DFT results

- NbSn [Cmcm], (001) surface, 17.7 Å film: HSE06 computed band gap 0.00 eV
- HfZrAu2Ge4 [P4mm], Al substituting for Ge (next to 4 Au and 4 Hf), 1 in 16: r2SCAN density of states within about 0.4 eV of the Fermi energy 0.395 states/eV per atom
- Mo [Im-3m]: PET-OMat-S (machine-learned potential) atomic volume 15.8 Å³ per atom [experiment: volume 15.58 Å³/atom (diffraction)]
- (10-10)-oriented rhombohedral Pt$_{2}$NiAl$_{4}$ surface [R-3m, rhombohedral], 4.8-Å-thick slab: r2SCAN+rVV10 surface energy per unit area 1.95 J m-2
- tetragonal Ni$_{5}$InP [P4/mmm, tetragonal], neutral Ni vacancy (12-fold site), 28 atoms per supercell: r2SCAN average outward displacement of the defect's nearest neighbors -0.010 Å, maximum atomic displacement in the host lattice 0.111 Å
- (001)-oriented orthorhombic Lu$_{2}$ZrO$_{5}$ surface [Cmcm, orthorhombic], 10.7-Å-thick slab: r2SCAN computed direct gap E$_{g}$,dir 3.685 eV
- orthorhombic CaLa$_{2}$Ni$_{2}$ [Cmmm, orthorhombic]: LDA (remark: doubtful: it includes the strain energy of another functional's geometry) formation enthalpy -0.21 eV per atom
- As$_{2}$S$_{2}$Se, substitutional Pb impurity at the As site (site 2 of 2) in a sheet, 1 out of 8: HSE06 (remark: doubtful) E$_{vac}$ − E$_{F}$ 6.23 eV
- (001)-oriented monoclinic Ta$_{2}$RuPt surface [C2/m, monoclinic], 14.5-Å-thick slab: PBEsol surface energy per unit area 2.53 J m-2
- NbSn2S6, Al substituting for Sn in a sheet, 1 in 8: LDA E$_{vac}$ − E$_{F}$ 6.37 eV
- Cd3Ga2GeO8 [Cm], neutral O vacancy (site 7 of 8), 28-atom cell, from the pure elements: HSE06 (remark: doubtful: it includes the strain energy of another functional's geometry) energy of formation 4.52 eV
- monoclinic Pd$_{3}$Ag$_{2}$Hg$_{2}$ [C2/c, monoclinic]: r2SCAN volumetric mass density 12.90 g cm⁻³, average distance from each atom to its closest neighbor 2.825 Å, a-axis length 4.825 Å, lattice parameter b 21.22 Å, c 4.835 Å, cell angle beta (conventional cell) 103.2 deg
- cubic Ba$_{2}$IrMnO$_{6}$ [Fm-3m, cubic]: r2SCAN (remark: doubtful) density of states within about 0.4 eV of the Fermi energy 0.393 states/eV per atom, spin polarization P close to the Fermi level -22.11 %
- Ca3MnN3 [Cmcm]: LDA computed energy gap between occupied and unoccupied states 0.000 eV
- (10-10)-oriented hexagonal Ca$_{3}$CuIn$_{3}$Si$_{2}$ surface [P-62m, hexagonal], 12.5-Å-thick slab: HSE03 E$_{vac}$ − E$_{F}$ 3.13 eV
- monoclinic PbSnSSe [P2$_{1}$/m, monoclinic]: r2SCAN (remark: doubtful) orientationally averaged effective hole mass (harmonic average) 0.151 m_e
- InAu2Sb [R-3m], (11-20) surface, 6.3 Å film: PBEsol+D3 (remark: doubtful: the cell's symmetry or starting geometry may have kept it from a lower structure) E$_{vac}$ − E$_{F}$ 4.57 eV
- monoclinic Pt$_{2}$Se$_{3}$Te [C2/m, monoclinic], sheet, 3-layer slab: HSE06 computed band gap 0.30 eV
- monoclinic Rh$_{10}$GeAs$_{4}$ [C2/m, monoclinic], substitutional Co impurity at the Rh site (site 4 of 5), 1 out of 30: HSE06 density of states within about 0.4 eV of the Fermi energy 0.312 states/eV per atom
- cubic Cs$_{3}$TeO$_{4}$F [P-43m, cubic], neutral Te vacancy, 36 atoms per supercell: HSE06 computed max. energy gap near E$_{F}$ 3.151 eV, computed energy gap between occupied and unoccupied states 3.151 eV, net spin magnetization integrated over the cell 6 Bohr magnetons, largest local magnetic moment (spin contribution) 1.438 Bohr magnetons
- Mg4Pt2GaSi [P-6m2], neutral Pt vacancy (next to 3 Ga), 32-atom cell: r2SCAN average outward displacement of the defect's nearest neighbors -0.082 Å, maximum atomic displacement in the host lattice 0.082 Å
- orthorhombic Tl$_{2}$CrFI$_{3}$ [Immm, orthorhombic]: r2SCAN density of states within about 0.4 eV of the Fermi energy 0.123 states/eV per atom, spin polarization P close to the Fermi level 99.00 %, largest local magnetic moment (spin contribution) 3.316 Bohr magnetons
- BaIr2 [P4332], Cu substituting for Ir, 1 in 16: vdW-DF3-opt1 (remark: doubtful: it includes the strain energy of another functional's geometry) substitution energy 1.06 eV
- (11-20)-oriented trigonal GaPbIO$_{6}$ surface [P312, trigonal], 5.2-Å-thick slab: BLYP computed direct gap E$_{g}$,dir 2.433 eV